PBEsol gives tetragonal PrNi$_2$B$_2$C in I4/mmm a near-Fermi-level density of states (DOS, window half-width ≈ 0.2 eV) of 1.668 states/eV per atom, a DOS spin polarization near E$_F$ of 72.45 % and a largest single-site spin moment (m$_{max}$) of 1.724 μ_B.
r2SCAN+rVV10 predicts that trigonal SnGeCO in P3m1 has a ΔE$_f$ of 0.12 eV/atom.
Experiment gives Sn (diamond cubic (alpha-Sn), Fd-3m) a highest zone-centre phonon of 198 cm⁻¹ (film, 300 K, Raman spectroscopy). LAK gives alpha-Sn (remark: without LO-TO splitting) a maximum zone-center phonon frequency (no LO-TO splitting) of 168 cm^-1.
SevenNet-0 (machine-learned potential) gives cubic K$_2$TaNbO$_6$ in Fm$\bar{3}$m a Debye temperature from elastic constants of 608.0 K.